First-principles data

With r2SCANh, we obtain for O8 Ta2 Zn3 (#15) a cell volume per atom of 11.1 Å^3/atom. When it is measured, the volume is 12.26 Å³/atom (diffraction).
Calculations on delafossite CuGaO₂ with r2SCAN+rVV10 yield a net magnetization of 0.00 μB/atom.